First-principles data

Experimentally, Ag3 Au1 Te2 (cubic petzite, I4132) has a band gap of 0.58 eV (powder, 300 K, UV-Vis-NIR diffuse reflectance).
Task: estimate the PBE result for Ag3 Au1 Te2 (P2<sub>1</sub>, monoclinic).
Answer: calculated smallest direct gap 0.46 eV

Q: What does HSE06 give for K2CdPb (Cmcm)?
A: The calculated smallest direct gap is 0.43 eV.

Task: estimate the r²SCAN0 result for RaBa2Cl6 (P-6).
Answer: calculated smallest direct gap 6.92 eV, density 4.40 g/cm3 and formation energy with respect to competing phases 9 meV per atom

Task: estimate the r2SCAN result for Be2 H6 Mg1 (C2/c, monoclinic).
Answer: calculated smallest direct gap 5.44 eV

Task: estimate the HSE06 result for Br4 Mg1 O2 Y2 (P2<sub>1</sub>/m, monoclinic).
Answer: calculated smallest direct gap 5.28 eV

In the lab, Ca1 Cd2 P2 (P-3m1) shows a band gap of 1.58 eV (powder, photoluminescence) and a density of 4.87 g/cm³ (CaAl2Si2 type, X-ray density, X-ray diffraction).
Q: What does HSEsol give for Ca1 Cd2 P2 (P-3m1, trigonal)?
A: The calculated smallest direct gap is 1.62 eV, the density is 4.99 g/cm3 and the formation energy with respect to competing phases is -105 meV per atom.

Task: estimate the r2SCAN result for potassium arsenite (KAsO<sub>2</sub>) (Pbcm, orthorhombic).
Answer: calculated smallest direct gap 4.33 eV

Q: What does r2SCAN give for Ag3 F8 (P-1, triclinic)?
A: The calculated smallest direct gap is 0.79 eV.